Simulation summary

Within DFT (PBEsol), monoclinic Cd$_2$P$_3$ [C2/m] is found to have a volume of 20.6 Å³ per atom.

Within DFT (PBEsol), a C atom occupying a P lattice site (CP) (next to 1 Al and 3 Ga) in rhombohedral ordered Ga$_{0.5}$Al$_{0.5}$P [R3m] (under +4.5% of biaxial strain in the (0001) plane ({111} on the underlying cubic axes), 1 in 14) is found to have a lattice constant a of 4.031 Å, a lattice constant c of 18.12 Å, a mean distance from the doped site to its 4 nearest neighbours of 2.062 Å and a change in volume per atom of -2.091 %.

The (11$\bar{2}$0) face of trigonal GeSi$_5$ [P3m1] (7.8 Å film, hydrogen-capped) was studied in DFT (PBE), where its computed smallest direct gap equals 1.235 eV.

The (010) face of orthorhombic ordered Si$_{0.5}$Ge$_{0.5}$ [Imm2] (6.5 Å film, hydrogen-capped) was studied in DFT (PBEsol), where its distance between the film's outermost nuclei other than H equals 3.983 Å and its shortest distance between two atoms other than H equals 2.338 Å.

An Ag atom occupying a Co lattice site (AgCo) in half-Heusler MnCoSb (1 in 8) was studied in DFT (PBEsol) (remark: doubtful: the average over energy may be far from the value at the Fermi level itself, and can even change the other way), where its spin polarisation near the Fermi level equals 61.24 %.

Within DFT (PBEsol), the (001) face of β-cobalt metal (13.8 Å film) is found to have a density of states within about 0.2 eV of the Fermi level of 1.158 states/eV per atom, a spin polarisation near the Fermi level of -73.88 % and a largest spin moment on one atom of 1.849 μB.

Experimentally, LaB2C2 (P4/mbm) has a = 5.402, c = 3.959 Å (diffraction). LaB2C2 [P4/mbm] was studied in DFT (PBEsol), where its density equals 5.410 g/cm³, its mean distance to the nearest neighbour equals 1.787 Å, its lattice constant a equals 5.382 Å, its lattice constant c equals 3.911 Å and its mean distance from La to its 16 nearest neighbours equals 2.835 Å.

The (11$\bar{2}$0) face of rhombohedral NaSbSeTe [R3m] (6.3 Å film) was studied in HSE06@PBE, where its ionization energy equals 4.87 eV.

A neutral O interstitial ($\mathrm{O_{i}}$) in tetragonal ruthenia [P4$_2$/mnm] (24-atom cell) was studied in DFT (PBEsol), where its density of states within about 0.4 eV of the Fermi level equals 0.628 states/eV per atom.

Within DFT-LDA, the (010) face of monoclinic CuGaSSe [Cc] (7.7 Å film) is found to have an electron affinity of 4.19 eV.

Within DFT (PBEsol), a Pb atom occupying an In lattice site (PbIn) (next to 4 As) in tetragonal In$_3$PAs$_2$ [I$\bar{4}$m2] (under -1.5% of biaxial strain in the (001) plane, 6.67% Pb) is found to have a lattice constant a of 4.198 Å, a lattice constant c of 18.49 Å, a mean distance from the doped site to its 4 nearest neighbours of 2.727 Å and a change in volume per atom of 1.333 %.

Within DFT-LDA, a two-dimensional structure of orthorhombic aluminum chloride oxide [Pmmn] (1 layer) is found to have a cleavage energy of 0.15 J/m².

When bulk GeO2 (hexagonal, quartz type, P3121) is measured, the band gap is 6.6 eV. Within PBE+D3(BJ), the (0001) face of α-quartz germanium(IV) oxide [P3$_1$21] (7.7 Å film) is found to have a computed band gap of 2.67 eV.

Experimentally, bulk CaO (Fm-3m) has a band gap of 7.0 eV. The (001) face of B1 burnt lime (19.4 Å film) was studied in DFT (PBE), where its computed band gap equals 2.94 eV.

Within DFT (PBEsol), monoclinic Co$_4$Pd$_3$ [C2/m] is found to have a formation energy of 0.06 eV per atom.

Within DFT (PBEsol), orthorhombic In$_2$AlAs$_3$ [Imm2] is found to have a volume of 26.2 Å³ per atom.

Within DFT (PBEsol), rhombohedral Au$_3$PS$_3$ [R3c] is found to have a hole mass (harmonic mean over directions) of 0.961 m_e, a shear modulus (Hill average) of 8.00 GPa, a Young's modulus (Hill average) of 22.34 GPa, an elastic constant C11 of 46.49 GPa, an elastic constant C12 of 29.75 GPa and an elastic constant C13 of 31.13 GPa.

Within DFT (PBE), a neutral vacancy on the Sb sublattice (VSb) (site 1 of 2) in orthorhombic ordered InP$_{0.25}$Sb$_{0.75}$ [Pmm2] (32-atom cell, from the pure elements) is found to have a formation energy of 2.13 eV.

The (11$\bar{2}$0) face of 2H-copper scandium oxide [P6$_3$/mmc] (6.4 Å film) was studied in CHGNet 0.3.0 (machine-learned potential), where its surface energy equals 0.71 J/m².

Within r2SCAN meta-GGA, MnVAlB2 [C2/m] is found to have a density of states within about 0.4 eV of the Fermi level of 0.482 states/eV per atom and an energy of mixing from Mn2AlB2 and V2AlB2 in the Cmmm structure of 7.682 meV/atom.

monoclinic MnFeS$_2$O$_8$ [C2/m] was studied in HSE06 hybrid DFT, where its computed band gap equals 4.22 eV.

Within DFT (PBE), the (110) face of tetragonal Na$_2$ClF [P4/mmm] (13.3 Å film) is found to have a mean distance to the nearest neighbour of 2.503 Å, a distance between the film's outermost nuclei of 11.15 Å and a shortest distance between two atoms of 2.278 Å.

Experimentally, AgInO2 (R-3m) has a volume of 14.63 Å³/atom (diffraction). Within PET-OMat-S (machine-learned potential), delafossite silver indium oxide [R$\bar{3}$m] is found to have a volume of 15.4 Å³ per atom.

Within WC, a (110) film of NiFe (about 10 Å thick, with Ru for the outermost Fe) is found to have a density of states within about 0.2 eV of the Fermi level of 1.133 states/eV per atom, a spin polarisation near the Fermi level of 4.33 % and a largest spin moment on one atom of 2.573 μB.